First-principles data

Si: silicon with 3 H added and 1 Si removed, in charge state +1, structure 83cca1
functional: our DFT code (PBEsol)
energy from the start: -2.94 eV

Cu(111) (T = 300 °C, p = 100 Pa)
functional: VASP (RPBE)
lowest exchange energy with the second layer: 0.00 eV
barrier of O + H: 1.05 eV
log10 of the cleaning time in seconds: -0.99

CaHPO₄ (space group Cmc2₁, No. 36)
functional: DFT-r2SCAN
volume: 11.6 Å³/atom
experiment: CaHPO4 (P1): volume 11.05 Å³/atom (diffraction)

ZrBe4Al8 (space group I4/mmm)
functional: DFT-r2SCAN
computed band gap: 0.00 eV

Zr₂BCl₂ (space group R3̄m, No. 166)
functional: rev-vdW-DF2
computed band gap: 0.00 eV

Y₂MgOs (space group Fm3̄m, No. 225)
functional: r2SCAN+rVV10
net moment: 0.00 μB/atom

Rb₂MoO₄ (space group Pnma, No. 62)
functional: DFT-r2SCAN
density: 3.84 g/cm³
cohesive energy: 4.91 eV/atom
experiment: density 3.831 g/cm³ (II, orthorhombic, Pmcn setting, X-ray powder diffraction)

NV defect (q = −1) in 3C-SiC with Sn in three back positions and strain components of +0.1%, +0.1% and −1%
functional: our DFT code (PBE, 216 sites)
zero-field splitting D: 1022 MHz
contact coupling a of ¹³C at C1: 76.5 MHz
dipolar coupling b of ¹³C at C1: 20.6 MHz